FrNa2Bi (space group Pmmn) / DFT-r2SCAN / formation energy -0.49 eV atom⁻¹
Cd2Hg4Zn6Te3Se9 (space group Fmm2) / DFT-PBEsol / formation energy -0.42 eV atom⁻¹
NbNiSi (space group P4/nmm) / DFT-PBEsol / formation energy -0.76 eV atom⁻¹
ordered Mg0.25Cd0.75B2 (space group P6/mmm) / DFT-PBEsol / formation energy 0.36 eV atom⁻¹
BaSi (space group Pnma) / DFT-HSE06 (remark: doubtful: it includes the strain energy of another functional's geometry) / formation energy -0.46 eV atom⁻¹; vs lab value: BaSi (Cmcm): formation enthalpy -100 kJ/mol (give or take 0.03, by Knudsen effusion)
La2Ru2Al (space group Immm) / r2SCAN+SOC (remark: doubtful: it includes the strain energy of another functional's geometry) / formation energy -0.41 eV atom⁻¹
CaAl2Se2Te2 (space group Cccm) / mBEEF / formation energy -1.12 eV atom⁻¹
Y2CoAl (space group P4/mmm) / DFT-PBEsol / formation energy -0.27 eV atom⁻¹
Ti5Si3O (space group P63/mcm) / MS-B86bl (remark: doubtful: it includes the strain energy of another functional's geometry) / formation energy -1.20 eV atom⁻¹
Ni5Pt3Pd6Al2 (space group C2) / SevenNet-l3i5 (machine-learned potential) / formation energy -0.29 eV atom⁻¹
Ba3Mg6Pt3AgAu2 (space group Fmm2) / DFT-PBEsol / formation energy -0.59 eV atom⁻¹
AgP2F12 (space group P-1) / r2SCAN+D3(BJ) / formation energy -2.46 eV atom⁻¹